Simulation summary

When Br$_{2}$O$_{6}$Sb$_{4}$Sr (I4/mmm) (-1.5% equibiaxial strain in (001)) is calculated with r²SCAN+D3(BJ)-ATM, the volume per atom is 17.8 A^3/atom.
When Cd$_{2}$Hg$_{2}$MgSe$_{5}$ (I-4m2) is calculated with PET-MAD-S 1.6 (machine-learned potential), the volume per atom is 28.7 A^3/atom.
We ran DFT-r2SCAN on F$_{6}$Li$_{2}$Sn (P312) and found that its volume per atom is 11.1 A^3/atom.
We ran DFT-r2SCAN on LaO$_{6}$Sc$_{3}$ (Imm2) and found that its volume per atom is 12.6 A^3/atom.
When B1 InN is calculated with DFT-PBEsol, the volume per atom is 12.6 A^3/atom. In experiments on InN (P63mc), the volume is 15.39 Å³/atom (diffraction).
We ran rVV10 on C16H8Se3 (P212121) and found that its volume per atom is 11.7 A^3/atom.
We ran EAM (force field) on Ni$_{4}$Ta$_{3}$ (I4/mmm) (remark: doubtful: it relaxed to a cell whose proportions differ from the given one's by over 8%) and found that its volume per atom is 13.5 A^3/atom.
When Br$_{2}$CsNa (P4/nmm) (+1.5% equibiaxial strain in (001)) is calculated with DFT-HSE06, the volume per atom is 40.5 A^3/atom.
We ran MACE-MPA-0 (machine-learned potential) on AlPtW$_{6}$ (Pm-3) and found that its volume per atom is 15.7 A^3/atom.
When F$_{2}$O (Pnma) (6 GPa) is calculated with r²SCAN+D3(BJ) (remark: doubtful), the volume per atom is 10.3 A^3/atom.
We ran PET-OMAD-S+D3(BJ) (machine-learned potential) on Br$_{4}$P$_{3}$SbZn$_{4}$ (Cm) and found that its volume per atom is 23.8 A^3/atom.
When beta-Zr is calculated with DFT-PBEsol, the volume per atom is 21.8 A^3/atom. As measured, Zr (Im-3m) has a volume of 23.72 Å³/atom (diffraction).
We ran DFT-PBEsol on GeRu$_{2}$ (P-62m) and found that its volume per atom is 14.1 A^3/atom.
When Cr$_{2}$Ir$_{3}$ (I4/mmm) is calculated with DFT-PBEsol, the volume per atom is 13.0 A^3/atom.
We ran DFT-PBEsol on L11 CuPt (R-3m) and found that its volume per atom is 13.4 A^3/atom.
When CdNi$_{2}$Ta (P4/mmm) is calculated with DFT-PBEsol, the volume per atom is 14.6 A^3/atom.
We ran MACE-MPA-0 (machine-learned potential) on AlSbSc$_{2}$ (Cmcm) and found that its volume per atom is 23.8 A^3/atom.
When Ir3Au (R-3m) is calculated with DFT-r2SCAN, the volume per atom is 15.0 A^3/atom.
When KO$_{2}$Sm (R-3m) (+0.75% uniaxial strain parallel to [11-20]) is calculated with CHGNet 0.3.0 (machine-learned potential), the volume per atom is 17.6 A^3/atom.
When Cr$_{3}$N$_{4}$Nb$_{4}$W (Amm2) (-0.5% uniaxial strain parallel to [100]) is calculated with DFT-HSE06, the volume per atom is 11.2 A^3/atom.
We ran DFT-r2SCAN on Cd$_{2}$O$_{4}$Si (Pbam) and found that its volume per atom is 10.9 A^3/atom.
We ran HSEsol on GeIrRu$_{3}$Si$_{2}$Zr$_{2}$ (Amm2) and found that its volume per atom is 14.8 A^3/atom.
When Al$_{4}$NiPt$_{2}$Ru (Cmmm) is calculated with DFT-PBEsol, the volume per atom is 13.4 A^3/atom.
When Ge3Si4C3 (Cm) (at 4 GPa) is calculated with DFT-PBEsol (remark: doubtful: it relaxed to a cell whose proportions differ from the given one's by over 8%), the volume per atom is 13.5 A^3/atom.
When CaCo$_{4}$Mg (F-43m) is calculated with r²SCAN-L, the volume per atom is 14.3 A^3/atom.
We ran DFT-r2SCAN on Pt$_{3}$Si$_{3}$Ti$_{2}$Zr (P3m1) (+2% equibiaxial strain in (0001)) and found that its volume per atom is 18.0 A^3/atom.
We ran rev-vdW-DF2 on Ti2Sn3S5Se5 (Cm) (+3% biaxial strain in the (001) plane) and found that its volume per atom is 23.9 A^3/atom.
We ran DFT (LDA) on ScPt5As (P4/mmm) and found that its volume per atom is 15.7 A^3/atom.
We ran DFT-PBEsol on Pb2Hf2ZrO8 (C2/m) (at 15 GPa) and found that its volume per atom is 13.7 A^3/atom.
When CoIrMgSn (F-43m) is calculated with DFT-HSE06, the volume per atom is 15.7 A^3/atom.
When TiNbSn2As2 (P4mm) is calculated with TM (remark: doubtful: the cell isn't fully relaxed), the volume per atom is 19.5 A^3/atom.
We ran PET-OMat-S (machine-learned potential) on A-type O$_{3}$Y$_{2}$ and found that its volume per atom is 13.7 A^3/atom. Experimentally, O3Y2 (Ia-3) has a volume of 14.89 Å³/atom (diffraction).